DFT results

VNa3B6O13 in P2_12_12_1, #19 by revPBE+D3 => computed smallest valence-to-conduction band separation at the same k-point 3.40 eV
B3 aluminium arsenide by vdW-DF-cx => long-wavelength transverse optical (TO) phonon frequency 352 cm-1 [experimental value: zone-centre TO phonon = 362 cm⁻¹ (300 K)]
MgB4 (magnesium tetraboride) in Pnma, #62 by r2SCAN0 => ΔEf -0.2 eV atom⁻¹ [experimental value: formation enthalpy = -25.1 kcal/mol (298 K, high-temperature equilibrium)]
spinel ZnCr2S4 in Fd-3m by optB86b-vdW => second-order elastic constant C33 135 GPa, second-order elastic constant C44 45.1 GPa, second-order elastic constant C66 45.1 GPa
alamosite (lead(II) metasilicate) by PET-OMat (a learned potential that was trained on PBE), at its own relaxed structure and not DFT's => ΔEf -2.2 eV atom⁻¹ [experimental value: formation enthalpy = -273.83 kcal/mol (alamosite)]
K3SmGa3B12S12I in P6322 by r2SCAN+D4 => ΔEf -0.9 eV atom⁻¹
half-Heusler CoZrSb in F-43m, #216 by LAK => B0 132 GPa [experimental value: bulk modulus = 135 GPa]
Cs2CuCl4 in Pnma by r²SCAN => mean atomic volume 33 Å^3/atom [experimental value: volume = 32.88 Å³/atom (diffraction)]